Calculated properties

Compound & Space group & Case & Method & Remark & Result & lab value \\
\hline
Ca2Pt3RuSi4 & P-4m2 & neutral missing Pt atom (v_Pt) (4-fold site), 40-atom cell, from the pure elements & rMS-RPBEl & doubtful: it includes the strain energy of another functional's geometry & ΔEf 3.61 eV & - \\
Ca2O3Sc & - & (001)-cut slab, about 10 Å thick ({110} on the underlying cubic axes), with Mg for the outermost Ca & PBEsol & - & N(E) within ~0.2 eV of EF 0.277 states/eV per atom & - \\
Cu2HfSc3 & P4mm & (110) surface plane, 4.5 Å film & PBEsol & - & net spin moment 0.08 μB per atom & - \\
1T-Se2Sn & P-3m1 & Mo substituting for Sn (Mo_Sn), 1 in 9 & OFR2 & - & calculated largest gap near EF 0.234 eV; calculated energy separation between the highest filled and lowest empty states 0.000 eV & Se2Sn (P-3m1): band gap = 1.0 eV (n-type) \\
IPSrZr & R3m & (11-20) surface plane, 8.1 Å film & HSE06 & doubtful & calculated smallest direct gap 0.311 eV & - \\
GaGe3Te4Y8 & R-3m & - & PBEsol & - & N(E) within ~0.4 eV of EF 0.433 states/eV per atom & - \\
HfSnO4 & - & (001) film, about 10 Å thick (on the ordered crystal's own axes), with Se for the outermost O & HSE06 & - & VBM depth below vacuum 6.90 eV & - \\
CaCu4Zn4 & I4/m & (101) surface, 7.6 Å film & HSE06 & doubtful: it includes the strain energy of another functional's geometry & surface energy σ 1.04 J m⁻² & - \\
GeO4Si & P-42_1m & (001) surface plane, 16.7 Å film & PBEsol & - & CBM depth below vacuum 5.31 eV & - \\
SnY4Zn3 & R-3m & (10-10) surface plane, 5.8 Å film & r2SCAN & - & surface energy σ 1.21 J m⁻² & - \\
Fe2MnSi & Fm-3m & - & PBEsol & - & mean atomic volume 10.5 A^3/atom & volume = 10.92 Å³/atom (diffraction) \\
In5Ni2Zr & I4/mmm & (100) surface plane, 8.6 Å film & PBEsol & - & electron work function 4.33 eV & - \\
CuHg2AlSe4 & I-4 & - & HSE06 & - & mean atomic volume 25.4 A^3/atom & - \\
HoCoGe2 & Cmcm & (001) surface, 4.1 Å film & PBEsol & doubtful & N(E) within ~0.2 eV of EF 2.148 states/eV per atom; spin polarization ratio near the Fermi energy -60.60 % & - \\
Ca2Cu3Ga2 & C2/m & - & rMS-RPBEl & - & N(E) within ~0.4 eV of EF 0.445 states/eV per atom & - \\
CMgN2 & R-3m & Mn substituting for Mg (Mn_Mg), 1 in 8 & r2SCAN & - & cell length a 3.272 angstrom; cell length c 14.15 angstrom; avg. dopant–NN distance (6 neighbors) 2.231 angstrom; ΔV/V (per-atom volumes) 0.669 % & - \\
Mn3SiTi2 & P6_3/mmc & (10-10) surface plane, 12.2 Å film & PBEsol & - & N(E) within ~0.2 eV of EF 1.149 states/eV per atom; spin polarization ratio near the Fermi energy 11.49 %; largest on-site spin moment 3.140 μ_B & - \\
SiC & Cm & - & LDA & - & N(E) within ~0.4 eV of EF 0.077 states/eV per atom & - \\
2H-CdI2 & P-3m1 & 2D slab, 2 layers & rev-vdW-DF2 & - & calculated smallest direct gap 2.425 eV & CdI2 (P63mc): smallest direct gap = 3.8 eV (at an unstated temperature, by optical reflectivity, on a single crystal) \\
Co4FeNi & P3m1 & (11-20) surface plane, 3.7 Å film & HSE12 & doubtful: the run may have ended in a false, metastable or unconverged electronic or spin state & electron work function 4.02 eV & - \\
CdK2SiTe4 & - & (100)-cut slab, about 13 Å thick (on the ordered crystal's own axes) & r2SCAN & - & CBM depth below vacuum 3.90 eV & - \\
CoPd12Rh2 & C2/m & - & r2SCAN & - & mean atomic volume 14.6 A^3/atom & - \\
La6PtZn5 & Cmmm & (100) surface plane, 7.8 Å film & PBEsol & - & electron work function 3.16 eV & - \\
AgAlGa5Sr & P4mm & - & r2SCAN+SOC & - & mean atomic volume 20.4 A^3/atom & - \\